Simulation summary

We ran DFT (PBE) on Pb₄Sn₂S₄TeSe (space group Amm2) (+1% biaxial strain in the (001) plane) and found that its harmonic average of the effective mass of holes over crystal directions is 0.447 mₑ, its ΔE vs. the undeformed cell is 1.252 meV/atom and its average in-plane stress (σxx + σyy)/2 (tensile > 0) is 0.678 GPa.
When In₆Se₇ (space group P2₁/m) (-2% uniaxial strain along [100]) is calculated with r2SCAN meta-GGA, the ΔE vs. the undeformed cell is 1.888 meV/atom and the axial stress under uniaxial loading (tensile positive) is -1.139 GPa.
We ran DFT (PBE) on C15b HfNi₅ and found that its a is 6.676 Å, its D_calc is 10.54 g/cm^3 and its avg. NN distance rNN is 2.485 Å. In the lab, it shows a = 6.69 Å (fcc).
We ran DFT-LDA on ScGe₂SbTe₅ (space group P3m1) (+0.75% biaxial strain in the (0001) plane) and found that its me* is 0.27 mₑ.
We ran rigid-ion Morse (force field) on scandium oxide (Sc₂O₃) (space group C2/m) (-1.2% uniaxial strain along [001]) and found that its cell volume per atom is 12.1 A^3/atom. In the lab, unstrained Sc2O3 (Ia-3) shows a volume of 11.92 Å³/atom (diffraction).
We ran HSE06@PBE on RbNaH2O2 (space group Pm) and found that its computed band-gap energy is 4.34 eV.
When W2RhCo5 (space group Amm2) (+1% biaxial strain in the (100) plane) is calculated with PET-OMat-S (machine-learned potential), the average in-plane stress (σxx + σyy)/2 (tensile > 0) is 5.064 GPa.
When B1 scandium nitride is calculated with PBE+SOC, the formation energy from the elements is -1.90 eV per atom. When it is measured, the formation enthalpy is -75 kcal/mol (298 K).
We ran r2SCAN meta-GGA on sodium disilicate (Na₂Si₂O₅) (space group Ccc2) (+1% biaxial strain in the (001) plane) and found that its computed direct gap Eg,dir is 5.124 eV.
We ran DFT-LDA on MgGeO₂ (space group P4mm) (at 6 GPa) and found that its computed direct gap Eg,dir is 1.584 eV.
We ran revPBE on HfZrN₂ (space group P6̄m2) and found that its cell volume per atom is 12.1 A^3/atom.
When Mg₃ZnO₄ (space group Cmmm) is calculated with HSE06@PBE, the computed band-gap energy is 5.29 eV.
We ran EAM (force field) on TaWCo₆ (space group P6̄m2) (-1% biaxial strain in the (10-10) plane) and found that its cell volume per atom is 12.3 A^3/atom.
When CoRuSi₂ (space group P4/mmm) is calculated with r2SCAN meta-GGA, the computed band-gap energy is 0.00 eV.
We ran rVV10 on W₇Ta (space group P4̄m2) and found that its formation energy from the elements is 0.07 eV per atom.
When TiPbCSn (space group P3m1) is calculated with DFT (PBEsol), the cell volume per atom is 20.4 A^3/atom.